formula & symmetry & system & functional & remark & result & lab value \\
\hline
hexagonal boron nitride & P6$_{3}$/mmc & +1.2% biaxial strain in the (0001) plane & rVV10 & doubtful & directionally averaged hole effective mass (harmonic mean) 1.185 m0 & - \\
orthorhombic aluminum chloride oxide & Pmmn & +2% uniaxial strain along [100] & PBE+D3(BJ) & - & a-axis lattice constant 3.212 Å; length of lattice vector b 3.611 Å; lattice constant c 7.800 Å; crystal density 2.879 g/cm^3; average nearest-neighbor distance 2.011 Å; shortest center-to-vertex distance in the O coordination polyhedron 1.860 Å & AlOCl (Pmmn): a = 3.61, b = 3.62, c = 7.67 Å (diffraction, on the paper's own axes); unstrained AlOCl (Pmmn): density = 2.6 g/cm³ (powder, X-ray density, X-ray diffraction) \\
trigonal NiPb$_{2}$Zn & P$\bar{3}$m1 & - & PBEsol & - & crystal density 10.82 g/cm^3; average nearest-neighbor distance 2.628 Å; a-axis lattice constant 4.351 Å; lattice constant c 5.041 Å; average of the 6 shortest interatomic distances from the Pb site 2.815 Å & - \\
dhcp aluminium & - & +3% biaxial strain in the (0001) plane & PBE & - & N(E) within ~0.2 eV of E$_{F}$ 0.427 states/eV per atom; average Fermi velocity 12.69 10⁵ m/s; energy difference ΔE with respect to the unstrained lattice 12.56 meV per atom; ⟨σ$_{∥}$⟩ (tension positive) 2.892 GPa & - \\
IrPtGe2 & Pmc21 & -2.4% biaxial strain in the (010) plane & MACE-MPA-0 (machine-learned potential) & - & energy difference ΔE with respect to the unstrained lattice 15.62 meV per atom; ⟨σ$_{∥}$⟩ (tension positive) -6.594 GPa & - \\
monoclinic CSi$_{2}$ & C2/m & -2.4% biaxial strain in the (100) plane & GFN1-xTB (tight binding) & - & calculated band gap 0.00 eV & - \\
3R-MoSSe & - & -2% biaxial strain in the (0001) plane & GW (G₀W₀@PBE) & - & calculated minimum direct band gap 2.258 eV & - \\
wurtzite cadmium(II) selenide & - & - & SevenNet-l3i5 (machine-learned potential) & - & G$_{Hill}$ 13.20 GPa; Hill Young's modulus E$_{H}$ 36.06 GPa; c$_{11}$ 62.81 GPa; c$_{12}$ 38.52 GPa; c$_{13}$ 31.81 GPa; c$_{33}$ 72.72 GPa & shear modulus = 15.3 GPa, Young's modulus = 42 GPa, C11 = 74.6 GPa, C12 = 46.09 GPa (wurtzite, single crystal, 298 K, adiabatic), C13 = 39.3 GPa (at room temperature, on a single crystal), C33 = 83.6 GPa (single crystal, 298 K) \\
trigonal AlMoN$_{2}$ & P$\bar{3}$m1 & - & revPBE & - & average volume per atom 9.5 A^3/atom & - \\
tetragonal B$_{2}$CdSbSc$_{6}$ & P4/mmm & - & PBE & - & calculated band gap 0.00 eV & - \\
hexagonal AlLuO$_{6}$Sc$_{2}$ & P$\bar{6}$m2 & - & MACE-MPA-0 (machine-learned potential) & - & G$_{Hill}$ 65.16 GPa; Hill Young's modulus E$_{H}$ 172.1 GPa; c$_{11}$ 247.9 GPa; c$_{12}$ 159.4 GPa; c$_{13}$ 101.7 GPa; c$_{33}$ 231.1 GPa & - \\
cubic FeO$_{6}$SSr$_{2}$ & Fm$\bar{3}$m & - & PBE & doubtful: it includes the strain energy of another functional's geometry & formation energy -1.77 eV atom⁻¹ & - \\
tetragonal AlIn$_{2}$Sb$_{3}$ & I$\bar{4}$m2 & - & LDA & - & average volume per atom 32.0 A^3/atom & - \\
rhombohedral BiFe$_{2}$O$_{6}$Ti & R3 & - & r2SCAN & - & total magnetic moment per atom 0.00 μB per atom & - \\
LiSrTiH6 & F-43m & -3% uniaxial strain along [111] & RPBE & - & largest local magnetic moment (spin contribution) 0.724 μ_B & - \\
trigonal N$_{3}$NbTaTi & P3m1 & - & r2SCAN & - & formation energy -1.39 eV atom⁻¹ & - \\